Compound & Symmetry & Case & experimental value & Functional & Remark & Result \\
\hline
WMnSr2O6 & No. 14 & +1.6% biaxial strain in the (100) plane & unstrained WMnSr2O6 (P21/c): ordered moment 4.54 μB (for Mn, 2.4 K, neutron powder diffraction) & hybrid DFT (HSE06) & not the ground state & largest spin moment on one atom 4.432 μB; energy relative to the unstrained cell 4.869 meV/atom; mean in-plane stress, positive in tension 3.731 GPa \\
C$_{12}$H$_{16}$Cl$_2$CuN$_4$O$_2$ & P$\bar{1}$, #2 & - & - & DFT-PBEsol & - & largest spin moment on one atom 0.547 μB \\
MnBeSe$_2$ & P$\bar{4}$m2, #115 & all spins aligned parallel & - & PBEsol+U & - & largest spin moment on one atom 4.562 μB \\
ScMnS$_3$ & Pnma, #62 & - & - & hybrid DFT (HSE06) & - & largest spin moment on one atom 3.991 μB \\